## Cs2HgSe2 (No. 55)
PBE0 results
computed band gap: 3.46 eV
measured: optical gap = 2.9 eV (powder, diffuse reflectance onset)

## HgS8Sb4 (No. 15), on the r2SCAN+rVV10 structure
r²SCANh results
computed band gap: 1.79 eV
measured: band gap = 1.68 eV (powder, diffuse reflectance absorption edge)

## HoNiSb (F-43m), on the r2SCAN structure
HSE06 results
remark: 4f levels left out
computed band gap: 0.44 eV
measured: band gap = 0.15 eV (thermal activation gap)

## NaAsSe2 (Pbca)
HSE06 results
computed band gap: 1.82 eV
measured: NaAsSe2 (gamma, monoclinic Pc): band gap = 1.87 eV (powder, 300 K, diffuse reflectance)

## RbPb2Br5 (I4/mcm), on the r2SCAN+rVV10 structure
HSE06 results
computed band gap: 3.84 eV
measured: optical gap = 3.42 eV (polarized optical absorption edge)

## Y2C electride (R-3m)
HSE06 results
computed band gap: 0.00 eV
measured: band gap = 0 eV (metallic, no gap)

## α-O8W2Zr, on the r2SCAN structure
evGW0 results
computed band gap: 6.35 eV
measured: optical gap = 4.0 eV (at an unstated temperature)

## cubic BaF2
HSEsol results
computed band gap: 8.81 eV
measured: band gap = 11.0 eV (cubic fluorite)

## CuP2 (P21/c), on the r2SCAN structure
DD-RSH-CAM with spin-orbit coupling results
computed band gap: 1.37 eV
measured: band gap = 1.51 eV (optical absorption edge at room temperature)

## chalcopyrite ZnSiP2 (I-42d)
optB86b-vdW results
computed band gap: 1.32 eV
measured: band gap = 2.07 eV (experimental pseudodirect gap quoted from Landolt-Börnstein)

## rock-salt CaO (No. 225), on the r2SCAN structure
HSE06 results
computed band gap: 5.32 eV
measured: band gap = 6.9 eV (direct, from optical data)

## Magnéli phase O7Ti4
r²SCAN0 results
computed band gap: 2.66 eV
measured: O7Ti4 (phase not stated): optical gap = 0.25 eV (low-temperature phase, absorption onset near 5 um, optical absorption onset)